rhombohedral ordered Hg₀.₅Zn₀.₅S (R3m, #160) | HSE | calculated direct band gap 1.42 eV
orthorhombic vanadium germanide V₅Ge (Cmmm, #65) | LDA | K0 211 GPa
cubic Fe-Ni compound FeNi (Fd3̄m, #227) | r²SCAN | largest local moment 2.95 μB | μ_0M_s 1.89 T | magnitude of the spin polarisation P at the Fermi energy 51 % | energy by which FM order is favored over the best competing order 89 meV per magnetic atom; vs expt.: Fe0.5Ni0.5 (alloy, Fm-3m): ordered moment = 2.54 μB (single crystal, for Fe, 300 K, disordered, neutron scattering); FeNi (fcc, Fm-3m): saturation magnetisation = 1.6 T
Zr2AlGe (P21/m), (10-1) surface | r²SCAN (remark: on (10−1), next to Zr) | dissociation barrier of adsorbed H₂ (r2SCAN) 0.22 eV | r2SCAN saddle-point energy for H₂ dissociation -0.12 eV
TmVO4 (I41/amd) | r²SCAN | volume 13 Å^3/atom; vs expt.: volume = 12.66 Å³/atom (diffraction)
chalcopyrite copper gallium telluride | an optimally tuned hybrid with spin-orbit coupling | calculated band gap 1.2 eV; vs expt.: band gap = 1.18 eV (chalcopyrite)
monoclinic bismuth oxide, start: r²SCAN | G₀W₀@r2SCAN | minimum direct G0W0 band gap (r2SCAN starting point) 3.66 eV | G₀W₀/r²SCAN gap difference Eg(direct) − Eg(fundamental) 0.19 eV; vs expt.: Bi2O3 (β, tetragonal, P-421c): band gap = 2.58 eV
hexagonal lithium metathiogermanate (P6₁, #169) | r²SCAN | effective static dielectric constant seen by a point charge 7.3
Mn2Pd4InSn (R-3m) | r²SCAN | E_f -0.5 eV atom⁻¹
Nb8W (I4/mmm) | r²SCAN | calculated band gap 0.0 eV
B2 CaPd | r2SCAN+rVV10 | net magnetic moment μ 0.0 μB/atom
tetragonal Ga₂SiTe (P4̄m2, #115), (001) surface plane | r2SCAN+rVV10 | surface energy γ 0.8 J m-2